Simulation summary

3C-SiC, under +4.5% shear between [001] and [110] / GFN1-xTB (tight binding) / calculated smallest direct gap 3.636 eV; vs expt.: unstrained SiC (3C, F-43m): smallest direct gap 6.0 eV (298 K)
Ge4 S1 Se3 [Pm], -0.5% [010] uniaxial strain / rev-vdW-DF2 / mean electron effective mass 0.25 m_e
Hf1 O2 [C2/m] / PBEsol / density 8.181 g/cm³ / mean distance to the nearest neighbour 1.981 Å / lattice constant a 13.06 Å / lattice constant b 3.940 Å / lattice constant c 6.950 Å / β of the conventional cell 107.1 °; vs expt.: Hf1 O2 (tetragonal, P42/nmc): density 10 g/cm³
Ge1 Te1, nanosheet, -0.5% in-plane biaxial strain / SevenNet-0 (machine-learned potential) (remark: without LO-TO splitting) / highest zone-center phonon frequency 145 cm-1
Ga1 Te1, nanosheet, at the lattice parameters of GaSe / HSE06@PBE / ionization energy 4.6 eV
2H-WSe2, +2% biaxial strain in (0001), no Poisson relaxation / PET-OMat-S+D3(BJ) (machine-learned potential) (remark: without LO-TO splitting) / highest zone-center phonon frequency 299 cm-1; vs expt.: unstrained WSe2 (P63/mmc): highest zone-centre phonon 310 cm⁻¹ (resonant Raman scattering)
Ge3 N8 Si3 [Imm2], (001) in-plane biaxial strain of -2% / PBE / hole mass (harmonic mean over directions) 0.987 m_e / energy relative to the unstrained cell 11.54 meV/atom / mean in-plane stress, positive in tension -10.07 GPa
Mo1 Ti1 [Cmmm] / r2SCAN / density of states within about 0.2 eV of the Fermi level 1.121 states/eV per atom / mean Fermi velocity 4.603 10⁵ m/s
hcp Al [P63/mmc] / PET-OMat-S (machine-learned potential) / bulk modulus 76 GPa; vs expt.: Al (Fm-3m): bulk modulus 70 GPa
C1 N5 Nb5 Zr1 [P3m1], under 8 GPa pressure / WC / density of states within about 0.4 eV of the Fermi level 0.409 states/eV per atom
Al2 La1 O6 Y1 [I-42m], +1% [001] uniaxial strain / PBEsol / energy relative to the unstrained cell 0.898 meV/atom / uniaxial stress, positive in tension 2.916 GPa
Ga4BAs2Sb3 [R3m] / PET-MAD-S 1.6 (machine-learned potential) (remark: without LO-TO splitting) / highest zone-center phonon frequency 588 cm-1
Tl2TeCl6 [Fm-3m] / PBE / hole mass (harmonic mean over directions) 6.405 m_e
Co3 Fe1 [Pm-3m] / PBEsol / net magnetic moment 1.9 μB/atom
Al1 La6 Mg1 [P4/mmm] / PBE (remark: doubtful: it includes the strain energy of another functional's geometry) / formation energy -0.1 eV/atom
Mg1 O2 Zn1 [Pmm2] / PBE / shear modulus (Hill average) 41.56 GPa / Young's modulus (Hill average) 111.4 GPa